Computed values

r²SCAN run on SiSn in P-6m2, #187, +2% (0001) biaxial strain finished: lattice strain Δd/d0 of the (0001) planes = -0.567 %
WC run on Ca2Pd3Si in R-3m, #166 finished: atomic volume = 17.8 Å3/atom
PET-MAD-S 1.6 (machine-learned potential) run on SrCaAu2Zn2 in C2/m, #12 finished: maximum phonon frequency at Γ (simulation cell) = 182.3 cm^-1
GGA-PBEsol run on BeCdO2 in I-42d, #122, P = 4.5 GPa finished: calculated direct gap Eg,dir = 1.562 eV
MACE-MPA-0 (machine-learned potential) run on TiSiO4 in I41md finished: incompressibility = 244 GPa
CAM-B3LYP+SOC run on LaBiGa2O6 in R3, #146 finished: calculated direct gap Eg,dir = 6.816 eV, arithmetic mean of the Voigt and Reuss shear moduli = 69.71 GPa, Young's modulus (Voigt–Reuss–Hill average) = 180.2 GPa, C11 = 291.3 GPa, C12 = 135.5 GPa, C13 = 65.61 GPa
GGA-PBEsol run on 4H-zinc sulphide, +0.8% axial strain in the [0001] direction finished: atomic volume = 19.3 Å3/atom; vs measured: unstrained ZnS (4-layer polytype, P63mc): volume = 19.81 Å³/atom (diffraction)
r2SCAN+D3(BJ) run on HfZrTiS6 in P312, #149, using the HfZrTiSe6 cell parameters (remark: without LO-TO splitting) finished: highest phonon wavenumber at q = 0 (without LO–TO splitting) = 318 cm^-1
DFT-LDA run on Pb3Ge2Sn in Imm2, #44 finished: lowest q = 0 optical phonon frequency ν_opt (minus sign if imaginary) = 20.88 cm^-1
r²SCAN run on YAgSe2 in C2/m, #12 finished: lowest q = 0 optical phonon frequency ν_opt (minus sign if imaginary) = 46.79 cm^-1, average electronic part of the relative permittivity = 6.956, long-wavelength index of refraction (isotropic average) = 2.638
r²SCAN run on AgAlSiTe4 in I-4, #82 finished: ΔEf = -0.30 eV atom⁻¹
DFT-LDA run on MgAl2GeN4 in I-42m, #121 (remark: doubtful) finished: directionally averaged hole effective mass (harmonic mean) = 0.716 m_e
SevenNet-0 (machine-learned potential) run on Ag2PbGeCl6 in R3 finished: ΔEf = -0.84 eV atom⁻¹
rMS-RPBEl run on Ga4AlN5 in R3m, #160 finished: calculated direct gap Eg,dir = 2.132 eV; vs measured: Al0.2Ga0.8N (alloy, P63mc): optical gap = 3.88 eV (film, n-type, on sapphire, from transmission cut-off near 320 nm, nominal composition, optical transmission)
r²SCAN run on TaRh2Ga in P4/mmm, #123, using the VRh2Ga cell parameters finished: bulk resistivity at room temperature = 8.2 μΩ·cm
optB88-vdW run on Fe3Cu4Ga in P4/mmm, #123, using the Fe3Co4Ga cell parameters finished: DOS within ~0.2 eV of EF = 0.655 states/eV per atom, spin polarization near the Fermi level = -43.52 %, largest on-site spin moment = 2.476 μ_B